When zinc-blende InP [F-43m] is calculated with PBEsol+D3(BJ) (remark: doubtful), the one-third of the trace of the high-frequency dielectric tensor is 11.43 and the long-wavelength index of refraction (isotropic average) is 3.380. In experiments on it, the electronic permittivity is 9.61 and the refractive index is 3.17 (at 1500 nm).

We ran r²SCAN+D3(BJ)-ATM on In2GaAlP4 [Cm] (-3% biaxial strain in the (001) plane) and found that its one-third of the trace of the high-frequency dielectric tensor is 8.889 and its long-wavelength index of refraction (isotropic average) is 2.981.

We ran GGA-PBEsol on HfGeO4 [P-4m2] (remark: doubtful) and found that its one-third of the trace of the high-frequency dielectric tensor is 5.798 and its long-wavelength index of refraction (isotropic average) is 2.408.

When vacancy-ordered double perovskite Cs2TeCl6 [Fm-3m] is calculated with GGA-PBE, the one-third of the trace of the high-frequency dielectric tensor is 3.342, the long-wavelength index of refraction (isotropic average) is 1.828 and the optical birefringence (extraordinary minus ordinary) is 0.000.

We ran GGA-PBEsol on ordered AlAs0.875Sb0.125 [Pm] (+2% biaxial strain in the (001) plane) (remark: doubtful) and found that its one-third of the trace of the high-frequency dielectric tensor is 10.12 and its long-wavelength index of refraction (isotropic average) is 3.181.

When AlBNP [P3m1] is calculated with GGA-PBE (remark: doubtful), the one-third of the trace of the high-frequency dielectric tensor is 7.316 and the long-wavelength index of refraction (isotropic average) is 2.705.

We ran GGA-PBEsol on sphalerite ZnSe (+3.6% biaxial strain in the (001) plane, other dimensions held) (remark: doubtful) and found that its one-third of the trace of the high-frequency dielectric tensor is 7.863 and its long-wavelength index of refraction (isotropic average) is 2.804. Experimentally, unstrained ZnSe (F-43m) has an electronic permittivity of 5.7 and a refractive index of 2.4 (infrared).

When ZnMgPI [P3m1] is calculated with GGA-PBEsol (remark: doubtful), the one-third of the trace of the high-frequency dielectric tensor is 6.253 and the long-wavelength index of refraction (isotropic average) is 2.501.